In2Y2B3N7 in Imm2 by r²SCAN → volume 11.3 Å^3/atom
gold silver oxide (AuAgO2) in R-3m by mBEEF → volume 15.3 Å^3/atom
CoPtNi3Al3 in Amm2, +1.5% biaxial strain in the (010) plane by r²SCAN → volume 12.2 Å^3/atom
ordered In2S0.5Se2.5 in C2/m by PET-OMAD-S (machine-learned potential) → volume 24.9 Å^3/atom
SiP in R-3m by LDA → volume 19.4 Å^3/atom [measured: SiP (Cmc21): volume 20.64 Å³/atom (293 K, diffraction)]
Mg2HgZnSeTe3 in Amm2 by HSE06 → volume 31.0 Å^3/atom
L21 MnCo2Si, +1.2% biaxial strain in the (001) plane by TM → volume 10.9 Å^3/atom [measured: unstrained MnCo2Si (Fm-3m): volume 11.09 Å³/atom (diffraction)]
Ba2IrRhSb2F2 in P-4m2 by PBEsol → volume 22.2 Å^3/atom
AuNCO in R-3 by r2SCAN+D3(BJ) → volume 17.3 Å^3/atom
titanium sulfide (TiS2) in Pa-3 by r2SCAN+D3(BJ) → volume 17.7 Å^3/atom [measured: TiS2 (C2/m): volume 39.12 Å³/atom (diffraction)]
Ni5Al intermetallic in P4/mmm by r²SCAN → volume 10.9 Å^3/atom
PdPbF6 in R-3m by r2SCANh → volume 13.3 Å^3/atom
C2H6O6 in P2_1/c, at 3 GPa by r2SCAN+D3(BJ) → volume 7.3 Å^3/atom [measured: C2H6O6 (P21/c) at ambient pressure: volume 8.73 Å³/atom (100 K, diffraction)]
Gd2CN2O2 in P-3m1, +0.8% biaxial strain in the (0001) plane by r²SCAN → volume 14.7 Å^3/atom
BeTe in F-43m, +2.4% uniaxial strain along [110] by PBEsol → volume 22.3 Å^3/atom
Mg3PN3 in P63/mmc, at 4.5 GPa by r2SCAN-L → volume 12.4 Å^3/atom